First-principles data

At the HSE level, tetragonal TaRb<sub>2</sub>SCl<sub>5</sub> (space group I4mm) shows a calculated widest band gap in the vicinity of the Fermi level of 3.369 eV and a calculated E<sub>gap</sub> (HOMO-LUMO) of 3.369 eV. At the evGW0@r2SCAN level, trigonal Mo<sub>2</sub>S<sub>3</sub>Te (space group P-3m1) shows a calculated widest band gap in the vicinity of the Fermi level of 0.585 eV and a calculated E<sub>gap</sub> (HOMO-LUMO) of 0.585 eV. According to DD-RSH-CAM, triclinic In<sub>2</sub>ZnS<sub>2</sub>Se<sub>2</sub> (space group P1) has a calculated widest band gap in the vicinity of the Fermi level of 2.583 eV and a calculated E<sub>gap</sub> (HOMO-LUMO) of 2.583 eV. According to HSE, cubic hafnium vanadium fluoride (HfVF<sub>6</sub>) (space group Fm-3m) has a calculated widest band gap in the vicinity of the Fermi level of 3.903 eV, a calculated E<sub>gap</sub> (HOMO-LUMO) of 3.903 eV and a maximum local spin moment of 2.455 μB. At the r²SCAN level, a sulfur-for-nitrogen substitution (3-fold site) in orthorhombic strontium nitride (SrN<sub>6</sub>) (space group Fddd) (1 in 36) shows a calculated widest band gap in the vicinity of the Fermi level of 1.516 eV and a calculated E<sub>gap</sub> (HOMO-LUMO) of 1.516 eV. At the r2SCAN+D3(BJ)-ATM level, 4H-SiC shows a calculated widest band gap in the vicinity of the Fermi level of 2.602 eV and a calculated E<sub>gap</sub> (HOMO-LUMO) of 2.602 eV. As measured, SiC (P63mc) has a band gap of 3.2 eV (4H, indirect). According to LDA, a neutral O vacancy (site 1 of 5) in LuScHfO5 (space group Cmc21) (32-atom cell) has a calculated widest band gap in the vicinity of the Fermi level of 2.903 eV and a calculated E<sub>gap</sub> (HOMO-LUMO) of 1.113 eV. At the GGA-PBEsol level, a fluorine-for-oxygen substitution (site 4 of 12) in triclinic PdBaI<sub>4</sub>O<sub>12</sub> (space group P1) (8.33% F) (remark: doubtful) shows a calculated widest band gap in the vicinity of the Fermi level of 0.842 eV. In the lab, undoped PdBaI4O12 (P1) shows a band gap of 1.97 eV (UV-vis diffuse reflectance). According to r2SCAN+rVV10, Zn substituting for In (6-fold site) in In2HfSe3 (space group P21/m) (1 in 8) has a calculated widest band gap in the vicinity of the Fermi level of 0.363 eV and a calculated E<sub>gap</sub> (HOMO-LUMO) of 0.000 eV. At the r²SCAN level, a niobium-for-aluminum substitution (site 2 of 2) in monoclinic calcium aluminum oxide (CaAl<sub>2</sub>O<sub>4</sub>) (space group P2<sub>1</sub>/m) (1 in 8) shows a calculated widest band gap in the vicinity of the Fermi level of 3.551 eV and a calculated E<sub>gap</sub> (HOMO-LUMO) of 0.854 eV. According to PBE0, a neutral missing palladium atom in tetragonal Pd<sub>2</sub>OCl<sub>2</sub> (space group I4<sub>1</sub>/amd) (30-atom cell) (remark: doubtful) has a calculated widest band gap in the vicinity of the Fermi level of 1.221 eV. According to AM05, KNaTa2O6 (space group Fm-3m) has a calculated widest band gap in the vicinity of the Fermi level of 2.166 eV and a calculated E<sub>gap</sub> (HOMO-LUMO) of 2.166 eV.